formula; space group; case; expt.; method; remark; calculated least direct gap [eV]
antifluorite Li₂Te; -; -; -; r²SCANh; -; 4.30
scheelite-type MoCaO₄; No. 88; -; band gap = 4.76 eV (single crystal, optical absorption edge); HSEsol; -; 5.03
zinc-blende InSb; -; on the r2SCAN+rVV10 structure; band gap = 0.18 eV (zincblende, 298 K); G0W0 from r²SCAN; -; 0.25
monoclinic WZnO₄; -; on the r2SCAN structure; -; r²SCAN0; -; 5.49
Rb₂CuVS₄ (rubidium copper vanadium sulfide); No. 70; on the r2SCAN+rVV10 structure; -; QSGW; -; 3.17
Cd₄As₂Br₃; No. 205; -; -; hybrid DFT (HSE06); -; 1.82
Pb₇Bi₄Se₁₃ (lead bismuth selenide); No. 12; on the r2SCAN+rVV10 structure; band gap = 0.29 eV (monoclinic); G0W0 from PBE; -; 0.85
Ba2SmInSe5; Cmc21; -; -; DFT (PBE); 4f levels left out; 1.11
Ga₂BaSi₂O₈; No. 15; -; -; DFT (PBEsol); -; 4.12
delafossite CuGaO2; R-3m; -; CuGaO2 (Pna21): optical gap = 1.47 eV (at an unstated temperature, by diffuse reflectance, on a powder); HSEsol; -; 3.94
orthorhombic ZnSb; Pbca; on the r2SCAN structure; -; G0W0 from r²SCAN, plus r²SCAN's shift by spin-orbit coupling; -; 0.86
Nb₃Se₅Cl₇; No. 11; on the r2SCAN+rVV10 structure; band gap = 1.49 eV (monoclinic, 300 K); DD-RSH-CAM with spin-orbit coupling; -; 2.69
β-GeS₂; No. 14; -; -; BEEF-vdW; -; 2.28
chalcopyrite GaCuSe₂; -; on the r2SCAN structure; band gap = 1.68 eV (chalcopyrite, 300 K); B3LYP; -; 1.55
NiCr₂O₄ (nickel chromium oxide); No. 227; -; optical gap = 1.8 eV (spinel, ceramic, 298 K, direct-transition plot, UV-Vis absorption); PBE0; -; 4.41
VMoO₅ (vanadium molybdenum oxide); No. 85; on the r2SCAN+U+rVV10 structure; optical gap = 0.9 eV (direct allowed plot, lower of two edges, photoacoustic spectroscopy); LC-ωPBE; -; 8.92
CuP₂ (copper phosphide); No. 14; -; -; PBE0; -; 2.26
AgSbO3; Fd-3m; on the r2SCAN structure; optical gap = 2.3 eV (at room temperature, by spectroscopic ellipsometry, on a polished pressed pellet); B3LYP; -; 2.38
K2NiF4-type TiSr₂O₄; -; -; -; BLYP; -; 2.15
In₂BP₃O₁₂; No. 176; on the r2SCAN structure; -; G0W0 from HSE06; -; 7.99
Li₃N (lithium nitride); No. 191; -; -; r²SCAN0; -; 3.22
ceria (CeO₂); -; -; smallest direct gap = 3.37 eV (fluorite, powder, diffuse reflectance); HSEsol; -; 3.85
K₂S (potassium sulfide); No. 225; on the r2SCAN+rVV10 structure; -; HSE06 with spin-orbit coupling; -; 3.55
perovskite RhLaO₃; -; on the r2SCAN structure; band gap = 1.6 eV (perovskite, approximate value); TASK; -; 0.79
orthorhombic LuFeO3; Pnma; on the r2SCAN+U structure; optical gap = 2.06 eV (taking the gap as direct, at an unstated temperature, from a Tauc plot of absorbance, on a powder); HISS; -; 4.70
GdVO₄ (gadolinium vanadium oxide); No. 141; -; -; DFT (PBE); -; 2.96
Ag7PbP3S12; P21/c; -; -; B3LYP; it relaxed far from the starting structure; 3.08
In₄Se₃ (indium selenide); No. 58; -; band gap = 0.65 eV; HSE06+D3; -; 0.58
CdBiO₂Cl; No. 11; -; -; HSEsol; -; 4.28
IrS₂ (iridium sulfide); No. 62; on the r2SCAN structure; band gap = 0.9 eV (powder, 300 K, optical absorption); DD-RSH-CAM with spin-orbit coupling; -; 1.01
Na₂B₈O₁₃; No. 14; -; -; r²SCANh; -; 7.09
BaV₂O₆·H₂O; No. 19; -; -; B3LYP; it relaxed far from the starting structure; 5.12